Calculated properties

We ran HSE on Hg$_3$STe$_2$ in P3m1, trigonal and found that its theoretical band gap is 0.00 eV. We ran HSE06@PBE on CaSi$_6$N$_8$ in Imm2, orthorhombic and found that its theoretical band gap is 4.48 eV. We ran r²SCAN on cuprous sulfide (Cu$_2$S) in P4$_3$2$_1$2, tetragonal (-1% uniaxial strain along [110]) and found that its volume is 14.5 Å³/atom. Measurements on unstrained Cu2S (P43212) find a volume of 15.02 Å³/atom (diffraction). We ran DFT-LDA on CuAu-I Ga$_{0.5}$Al$_{0.5}$As (+1% biaxial strain in the (001) plane) and found that its volume is 22.5 Å³/atom. We ran rev-vdW-DF2 on ZrMoTe4 in P-6m2 and found that its volume is 27.5 Å³/atom. When Se in Pm-3m is calculated with MACE-MPA-0 (machine-learned potential), the volume is 23.5 Å³/atom. When Se (P21/c) is measured, the volume is 30.28 Å³/atom (diffraction). We ran GGA-PBEsol on a nanosheet of ordered BiSbSe$_{0.5}$Te$_{2.5}$ (+0.75% uniaxial strain along a shortest lattice vector) and found that its electron affinity is 4.56 eV. We ran GGA-PBE on ordered Ge$_{0.125}$Si$_{0.875}$C in R3m, rhombohedral and found that its volume is 10.7 Å³/atom. When ordered Cd$_{0.75}$Zn$_{0.25}$Te in Cm, monoclinic (+3% biaxial strain in the (001) plane, other dimensions held) is calculated with r²SCAN (remark: doubtful), the energy relative to the unstrained cell is 15.52 meV/atom. We ran GGA-PBEsol on Sc2InN3 in Immm (+4.5% shear strain between [100] and [010]) and found that its mean distance to the nearest neighbour is 2.226 Å, its shortest distance from In to its first shell of neighbours is 2.270 Å and its longest distance from In to its first shell of neighbours is 2.330 Å. When indium orthoniobate (InNbO$_4$) in P$\bar{4}$m2, tetragonal (at 2 GPa) is calculated with r²SCAN, the electron effective mass is 0.74 m_e. We ran PET-OMAD-S (machine-learned potential) on ordered Ga$_{0.25}$Al$_{0.75}$Sb$_{0.5}$As$_{0.5}$ in R3m, rhombohedral and found that its formation energy is -0.22 eV/atom.